Calculated properties

monoclinic KNaH2Te2 in No. 6 by r2SCAN+D3(BJ) => computed electronic band gap 2.75 eV
spinel cadmium aluminum selenide by HSE06 hybrid DFT => computed electronic band gap 2.25 eV [experimental value: CdAl2Se4 (I-4): optical gap = 2.95 eV (assuming a direct transition, at room temperature, by optical transmittance and reflectance, on a single crystal)]